| Compound | Space group | Theory | Remark | Result | expt. |
|---|---|---|---|---|---|
| perovskite PrScO3 | - | DFT (PBEsol) | of the electrons alone, at long wavelengths | refractive index 2.24; birefringence 0.0596 | PrScO3 (Pnma): refractive index = 2.15 (film, at 400 nm, ellipsometry) |
| Cu3PS4 | Pmn21 | HSE06+D3 | - | lattice constant a 7.160 Å; lattice constant b 6.243 Å; lattice constant c 5.999 Å | a = 7.282, b = 6.339, c = 6.075 Å (diffraction, on the paper's own axes) |
| Ba2ZnWO6 | Fm-3m | AM05 | - | lattice constant a 8.098 Å | a = 8.116 Å |
| monoclinic KPb2Cl5 | P21/c, no. 14 | r²SCAN+D4 | it relaxed far from the starting structure | elastic constant C33 40.9 GPa; elastic constant C44 13.2 GPa; elastic constant C66 16.4 GPa | - |
| UB2 | P6/mmm | r²SCAN0 | - | energy of formation -0.8 eV per atom | formation enthalpy = -39.3 kcal/mol, or -0.568 eV/atom (298 K) |
| rock-salt YbS | Fm-3m | HSE06 hybrid DFT | - | static permittivity 13 | static permittivity = 9.6 (77 K) |
| Cu | - | revPBE | - | isotropic shear modulus 48.3 GPa; isotropic Young's modulus 129 GPa; isotropic Poisson's ratio 0.334; elastic constant C11 163 GPa; elastic constant C12 112 GPa; elastic constant C13 112 GPa | shear modulus = 48.3 GPa (293 K, 99.9% purity), Young's modulus = 130 GPa (soft), Poisson's ratio = 0.35 (298 K), C11 = 168 GPa (single crystal, 300 K), C12 = 121.4 GPa (fcc) |
| orthorhombic LaGaO3 | Pnma, no. 62 | revPBE | - | static permittivity 31 | static permittivity = 25 (perovskite, 298 K) |